* TiMoN2 (P-6m2): DFT-r2SCAN mass density 7.35 g/cc, cohesive energy Ec 6.05 eV atom⁻¹, electronic DOS g(EF) 0.443 per eV per atom
* GaInAsP (R3m, no. 160): AFQMC on cohesion (against r²SCAN) ΔE_coh (AFQMC − DFT) 0.11 eV atom⁻¹
* Au3RhZr2 (0 0 1) surface (P4mm, no. 99): DFT-r2SCAN surface energy per unit area 1.66 J/m^2
* SnMgAg2S4 (P-42m, no. 111): AFQMC on cohesion (with the RPA's size correction) cohesive energy from auxiliary-field quantum Monte Carlo 3.517 eV atom⁻¹, relative correlation contribution to the cohesive energy 42 %
* VRbF3 (Pm-3m, no. 221): r²SCAN+U total magnetic moment per atom 0.00 μB per atom
* MnSn2O6 (P42/mnm): DFT-r2SCAN total magnetic moment per atom 0.33 μB per atom
* 6H-Mn2ErBa3O9 (10-14) surface: DFT-r2SCAN surface energy per unit area 1.09 J/m^2
* BaSb2Se4 (P21/c, no. 14): DFT-r2SCAN B0 25 GPa
* copper tantalum telluride (Cu3TaTe4) (P-43m, no. 215): an optimally tuned hybrid (PBE-based, with a spin-orbit correction) calculated energy difference ΔEg between the smallest direct and fundamental band gaps using the optimally tuned (OT) hybrid 0.66 eV
* V3KO7 (Pmmn, no. 59): r²SCAN+U modulus of rigidity 25 GPa, elastic modulus 59 GPa
* SnNi (P63/mmc, no. 194): the RPA on the bulk modulus (on r²SCAN's orbitals) bulk modulus K calculated within the RPA 122 GPa
* Al4CdP4Se (R3m, no. 160): DFT-HSE06 calculated min. direct gap 3.09 eV, calculated band gap with SOC 2.15 eV
* zinc-blende GaP (F-43m), (110) surface: DFT-r2SCAN ionisation energy 5.54 eV [experiment: ionisation energy = 5.98 eV (single crystal, (110) face, 1x1 surface)]
* TlNaCs2F6 (Fm-3m, no. 225): DFT-r2SCAN modulus of rigidity 21 GPa, elastic modulus 54 GPa
* Cu3BaO4 (Cmmm, no. 65): DFT-r2SCAN mean atomic volume 14.9 Å³ per atom [experiment: volume = 14.97 Å³/atom (diffraction)]
* dimorphite (As4S3) (Pnma): CCSD(T) on pairs of molecules (with Hartree-Fock, MP2 and D4 for the rest) E_latt from CCSD(T) 114.2 kJ/mol
* Mo6SrSe8 (R-3, no. 148): DFT-r2SCAN E_form -0.85 eV atom⁻¹
* BaLi2Te2 (I4/mmm, no. 139): derived from r²SCAN and from AFQMC on cohesion (with the RPA's size correction) volume-normalised AFQMC cohesive energy 0.1225 eV/Å³
* MoTaCa2O6 (P21/m, no. 11): r²SCAN+U B0 172 GPa
* Nb4CoSi (P4/mcc): DFT-PBEsol E_form -0.39 eV atom⁻¹
* Hf3Ge2 (P4/mbm, no. 127): DFT-r2SCAN mass density 12.06 g/cc, cohesive energy Ec 6.13 eV atom⁻¹, electronic DOS g(EF) 0.606 per eV per atom
* zinc titanium nitride (ZnTiN2) (Pna21, no. 33): the RPA on the bulk modulus (on r²SCAN's orbitals) bulk modulus K calculated within the RPA 164 GPa
* zinc-blende magnesium sulfide: the RPA on formation and cohesion (on r²SCAN's orbitals) RPA formation energy -1.72 eV atom⁻¹, cohesive energy in the random-phase approximation 3.77 eV atom⁻¹ [experiment: MgS (Fm-3m): cohesive energy = 4.04 eV per atom (with the zero-point energy taken out); MgS (cubic, Fm-3m): formation enthalpy = -345.6 kJ/mol, or -1.791 eV/atom (298 K)]
* Zn2Li3SbO6 (C2/m, no. 12): the RPA on the volume (on r²SCAN's orbitals) RPA equilibrium volume 9.62 Å³ per atom